Calculations on orthorhombic WTa [Cmmm, #65] ((001) biaxial strain, ε = +1.2%) with EAM (force field) yield a mean atomic volume of 17.0 Å3/atom.
Calculations on TiSe2 [P42/nmc] (at 8 GPa) with GFN1-xTB (tight binding) (remark: doubtful) yield a mean atomic volume of 18.0 Å3/atom. Experimentally, TiSe2 (P-3m1) at ambient pressure has a volume of 21.60 Å³/atom (diffraction).